[DFT (PBEsol)] Pd4Ag3Al in I4/mmm: atomic volume = 15 Å³/atom
[PET-OMat-S (machine-learned potential)] Ti2AlCN2 in I4mm, at 8 GPa: atomic volume = 9 Å³/atom
[rev-vdW-DF2] W3S2Se2Te2 in P3m1: atomic volume = 22 Å³/atom
[DFT (PBEsol)] Mn2Fe3Co2Pt in C2/m, +1.2% uniaxial strain along [001]: atomic volume = 12 Å³/atom
[r²SCAN+rVV10] Sn4H8N2S2 in C2/c, -1% biaxial strain in the (001) plane: atomic volume = 16 Å³/atom
[CHGNet 0.3.0 (machine-learned potential)] AgCuCl6 in R-3, at 3 GPa: atomic volume = 20 Å³/atom
[MACE-MPA-0 (machine-learned potential)] Mn3Si in Pm-3n: atomic volume = 11 Å³/atom [lab value: Mn3Si (Fm-3m): volume 11.67 Å³/atom (diffraction)]
[DFT (r2SCAN)] Sc3NiGa2Al3 in P-62m: atomic volume = 17 Å³/atom
[rigid-ion Morse (force field)] SrMg4O5 in C2/m, +4.5% biaxial strain in the (001) plane: atomic volume = 12 Å³/atom
[HSE06+D3(BJ)] C18H12N2Se2 in P-1 (remark: doubtful: it relaxed to a cell whose proportions differ from the given one's by over 8%): atomic volume = 11 Å³/atom
[TM] TlSe-type In0.5Ga0.5Te in I4/mcm, +3% uniaxial strain along [100]: atomic volume = 29 Å³/atom
[r²SCAN+D3(BJ)] C6Cl2N2S4 in P21/c, at 4 GPa: atomic volume = 14 Å³/atom [lab value: C6Cl2N2S4 (P21/c) at ambient pressure: volume 16.90 Å³/atom (293 K, diffraction)]
[DFT (r2SCAN)] LaDyNi4Ga2 in P-6m2: atomic volume = 17 Å³/atom
[optPBE-vdW] BaCa2Cu2Ga2 in R-3m: atomic volume = 27 Å³/atom
[DFT (PBEsol)] Co6HfZr2Si6 in C2/m: atomic volume = 13 Å³/atom
[DFT (r2SCAN)] ordered Sn0.5Ge0.5Se in C2/m, -2% uniaxial strain along [0001]: atomic volume = 24 Å³/atom